First-principles data

* Nb2Se5 [Cmmm, #65]: SevenNet-l3i5 (machine-learned potential) (remark: without LO-TO splitting) highest-frequency Γ mode without LO–TO splitting 231 cm⁻¹
* Hf2S3Se [P3m1, #156]: rVV10 (remark: without LO-TO splitting) highest-frequency Γ mode without LO–TO splitting 314 cm⁻¹
* Ti4AlN3 [P6_3/mmc, #194]: PET-MAD-S 1.6 (machine-learned potential) mean atomic volume 11.3 Å³ per atom [observed: volume 11.33 Å³/atom (diffraction)]
* KSn4P3O12 [R3c], +2.4% biaxial strain in the (0001) plane, other dimensions held: PBE (remark: doubtful: the cells may differ in a second way, such as a distortion that only some of them made, so their differences needn't come from the stated change) ⟨dNN⟩ 1.747 angstrom, shortest O–neighbor distance in the first coordination shell 1.557 angstrom, maximum distance from O to its first-shell neighbors 1.557 angstrom
* Mg4ZnO5 [I4/mmm]: PBE calculated band gap 2.69 eV
* NbSi4C5 [P3m1, #156]: PBE mean atomic volume 11.3 Å³ per atom
* Sr4CuCoN4 [C2/m, #12], biaxial ε∥ = -0.5%, (001) plane: r²SCAN mean atomic volume 18.1 Å³ per atom
* KLaTi2O6 [Amm2], on the lattice of KLaZr2O6: PBEsol ⟨dNN⟩ 2.038 angstrom, average of the 6 shortest interatomic distances from the Ti site 2.087 angstrom
* CuAu-ordered AlGaN2: PET-MAD-S 1.6+D3(BJ) (machine-learned potential) (remark: without LO-TO splitting) highest-frequency Γ mode without LO–TO splitting 704 cm⁻¹
* IrCoNi2Si4 [Pm, #6], biaxial ε∥ = -1.2%, (001) plane: PBEsol D(E) averaged from about 0.2 eV below to about 0.2 eV above EF 0.344 states/eV per atom, E_strain 3.794 meV/atom, mean biaxial stress (tension positive) -4.025 GPa
* boron nitride [Fmm2, #42], at 3 GPa: GFN1-xTB (tight binding) (remark: without LO-TO splitting) highest-frequency Γ mode without LO–TO splitting 1270 cm⁻¹ [observed: BN (hexagonal, AA' stacking, P63/mmc) at ambient pressure: highest zone-centre phonon 1366 cm⁻¹ (Raman spectroscopy)]
* CsCaHfNbO6 [F-43m]: revPBE CBM effective mass 0.53 m_0
* K2TaSbO6 [Fm-3m, #225]: PBE+U mean atomic volume 13.2 Å³ per atom
* cubic strontium hafnate, at 4.5 GPa: r²SCAN (remark: doubtful) bulk modulus 193 GPa
* BaPbSn2O6 [P4/mmm], +1% uniaxial strain along [001]: GW (G0W0@PBE) calculated band gap 2.27 eV
* Li2SrSnS4 [I-42m, #121], +2.4% axial strain in the [100] direction: r²SCAN lowest zone-center optical phonon frequency (negative if imaginary) 95.87 cm⁻¹, ε∞ (isotropic average) 4.646, n∞ (orientational average) 2.155
* In2AuSb3 [P-3m1, #164]: PBEsol mean atomic volume 26.0 Å³ per atom
* In3B2AlSb6 [C222]: PBEsol D(E) averaged from about 0.4 eV below to about 0.4 eV above EF 0.097 states/eV per atom
* In [Im-3m]: PBEsol D(E) averaged from about 0.2 eV below to about 0.2 eV above EF 0.473 states/eV per atom
* Hf2Ti3N5 [Immm, #71], biaxial ε∥ = +1.6%, (001) plane: PBEsol D(E) averaged from about 0.2 eV below to about 0.2 eV above EF 0.390 states/eV per atom, E_strain 8.934 meV/atom, mean biaxial stress (tension positive) 8.521 GPa
* W2SSe2Te [P3m1, #156], P3m1 chemical order, 5% hetero-pairs: rev-vdW-DF2 mean atomic volume 21.0 Å³ per atom
* MoCrS2Se2 [P3m1, #156], biaxial ε∥ = -2.4%, (0001) plane: rev-vdW-DF2 lattice parameter along the a axis 3.107 angstrom, lattice constant c 12.88 angstrom, crystallographic density Dx 5.706 g/cm^3, ⟨dNN⟩ 2.382 angstrom, shortest Mo–neighbor distance in the first coordination shell 2.389 angstrom, maximum distance from Mo to its first-shell neighbors 2.514 angstrom
* HfO2 [Pbcn]: PBEsol ε∞ (isotropic average) 4.792, n∞ (orientational average) 2.189 [observed: HfO2 (phase not stated): electronic permittivity 4 (refractive index squared), refractive index 1.95 (infrared)]
* RbCu2FeF6 [Fm-3m, #225]: PBE+U magnetic moment per atom 0.50 μ_B/atom
* wurtzite cadmium selenide [P6_3mc, #186]: WC (remark: without LO-TO splitting) highest-frequency Γ mode without LO–TO splitting 190 cm⁻¹
* TaW2 [Fmmm, #69], -1% axial strain in the [100] direction: PBEsol mean atomic volume 16.2 Å³ per atom
* Cu2TlSe2 [I4/mmm, #139], +3% axial strain in the [100] direction: r²SCAN mean atomic volume 21.6 Å³ per atom
* InB2AlP4 [Amm2, #38], +1% axial strain in the [001] direction: PBEsol (remark: doubtful: the gap is so narrow that the bands may be inverted) CBM effective mass 0.48 m_0
* Mg4ZrN4 [P-43m]: TPSS mean atomic volume 13.3 Å³ per atom
* zinc-blende CdTe [F-43m], +4.5% shear strain between [110] and [001]: PBEsol E_strain 4.263 meV/atom, σ_shear 0.891 GPa
* LiLaTi2O6 [I-42m, #121], at 1.5 GPa: HSE06 calculated lowest direct bandgap 3.550 eV
* AgIn [C2/m, #12]: LDA D(E) averaged from about 0.2 eV below to about 0.2 eV above EF 0.313 states/eV per atom, mean Fermi velocity ⟨vF⟩ 11.86 10⁵ m/s